r2SCAN gives monoclinic PbCdSn2Se4 (P2/m, #10) (-1.5% uniaxial strain along [100]) (remark: without LO-TO splitting) an ω_max(Γ) of 155 cm-1.
r2SCAN gives cubic Nb2CrRu (Fm-3m, #225) (remark: without LO-TO splitting) an ω_max(Γ) of 254 cm-1.
r2SCAN gives tetragonal Ba2SrHf2O7 (I4/mmm, #139) (remark: without LO-TO splitting) an ω_max(Γ) of 741 cm-1.
HSE06 gives NiAs-type ScTe (remark: without LO-TO splitting) an ω_max(Γ) of 214 cm-1.
PBEsol predicts that hexagonal CaAuSb (P63mc, #186) (remark: without LO-TO splitting) has an ω_max(Γ) of 218 cm-1.
PBEsol gives monoclinic MgSbSe2I (C2/m, #12) (remark: without LO-TO splitting) an ω_max(Γ) of 273 cm-1.
r2SCAN gives tetragonal CdSiBi2 (I-42d, #122) (+2% uniaxial strain along [100], other dimensions held) (remark: without LO-TO splitting) an ω_max(Γ) of 290 cm-1.
PET-OMat-S (machine-learned potential) predicts that Rh4ZnGe2 (P4/mmm) (remark: without LO-TO splitting) has an ω_max(Γ) of 258 cm-1.
PBEsol gives orthorhombic ZrNiB4 (Cmmm, #65) (remark: without LO-TO splitting) an ω_max(Γ) of 994 cm-1.
HSE06 predicts that CaAuZn2Si (I4mm) (remark: without LO-TO splitting) has an ω_max(Γ) of 334 cm-1.
PET-OMAD-S (machine-learned potential) predicts that tetragonal BaMgRh2N2 (P4/mmm, #123) (remark: without LO-TO splitting) has an ω_max(Γ) of 814 cm-1.
rVV10 predicts that YFI2 (P63/mmc) (-3% biaxial strain in the (11-20) plane) (remark: without LO-TO splitting) has an ω_max(Γ) of 310 cm-1.
r2SCAN+D4 gives LiLuC2O6 (R-3) (+0.8% uniaxial strain along [0001]) (remark: without LO-TO splitting) an ω_max(Γ) of 1449 cm-1.
r2SCAN+D3(BJ)-ATM gives cubic perovskite BaZrO3 (+1.5% shear strain between [110] and [001]) (remark: without LO-TO splitting) an ω_max(Γ) of 508 cm-1. As measured, unstrained BaZrO3 (cubic perovskite, Pm-3m) has a highest zone-centre phonon of 516 cm⁻¹ (single crystal, infrared reflectivity with Kramers-Kronig analysis).
PET-OMAD-S+D3(BJ) (machine-learned potential) gives tetragonal BeSe (P4/nmm, #129) (+1% uniaxial strain along [100]) (remark: without LO-TO splitting) an ω_max(Γ) of 616 cm-1. In the lab, BeSe (F-43m) shows a highest zone-centre phonon of 501 cm⁻¹ (film, Raman scattering).
PBEsol gives tetragonal Lu3Ni2O6 (I4/mmm, #139) (remark: without LO-TO splitting) an ω_max(Γ) of 649 cm-1.
PBEsol predicts that rhombohedral Cd4HgSTe4 (R3m, #160) (remark: without LO-TO splitting) has an ω_max(Γ) of 263 cm-1.
PET-MAD-S 1.6+D3(BJ) (machine-learned potential) gives tetragonal BaYO2Cl (P4mm, #99) (remark: without LO-TO splitting) an ω_max(Γ) of 439 cm-1.
PET-OMat-S (machine-learned potential) predicts that tetragonal HfPdCuSi2 (I-4m2, #119) (remark: without LO-TO splitting) has an ω_max(Γ) of 518 cm-1.
PET-MAD-S 1.6+D3(BJ) (machine-learned potential) gives tetragonal Bi2OS2 (P4/nmm, #129) (remark: without LO-TO splitting) an ω_max(Γ) of 475 cm-1.
LDA predicts that cubic LiZnSb (remark: without LO-TO splitting) has an ω_max(Γ) of 303 cm-1.
PBEsol gives trigonal AgTlGeF6 (P312, #149) (-1.5% biaxial strain in the (0001) plane) (remark: without LO-TO splitting) an ω_max(Γ) of 569 cm-1.
PBEsol predicts that hexagonal TiCu2 (P6/mmm, #191) (on the lattice of TiAg2) (remark: without LO-TO splitting) has an ω_max(Γ) of 129 cm-1.
r2SCAN predicts that tetragonal ordered Sr0.5Ca0.5O (I41/amd, #141) (-3% uniaxial strain along [110]) (remark: without LO-TO splitting) has an ω_max(Γ) of 368 cm-1.
PBEsol predicts that tetragonal BaZnGa (P4/nmm, #129) (remark: without LO-TO splitting) has an ω_max(Γ) of 170 cm-1.
MACE-MPA-0 (machine-learned potential) gives cubic TiPdNiGa (F-43m, #216) (remark: without LO-TO splitting) an ω_max(Γ) of 187 cm-1.
PBEsol predicts that InAl2N3 (P3m1) (remark: without LO-TO splitting) has an ω_max(Γ) of 779 cm-1.
HSE06 predicts that Sr2PtH4 (I4/mmm) (+2% biaxial strain in the (001) plane, other dimensions held) (remark: without LO-TO splitting) has an ω_max(Γ) of 2049 cm-1.
PBEsol gives tetragonal Ti2HfNbC4 (P4mm, #99) (remark: without LO-TO splitting) an ω_max(Γ) of 688 cm-1.
r2SCAN gives trigonal PtTe2 (P-3m1, #164) (-0.8% biaxial strain in the (0001) plane) (remark: without LO-TO splitting) an ω_max(Γ) of 171 cm-1.
MACE-MPA-0 (machine-learned potential) predicts that tetragonal MgSc2ZrN4 (I-42m, #121) (remark: without LO-TO splitting) has an ω_max(Γ) of 632 cm-1.
EAM (force field) gives MgAuPd2 (P4/mmm) (remark: without LO-TO splitting) an ω_max(Γ) of 338 cm-1.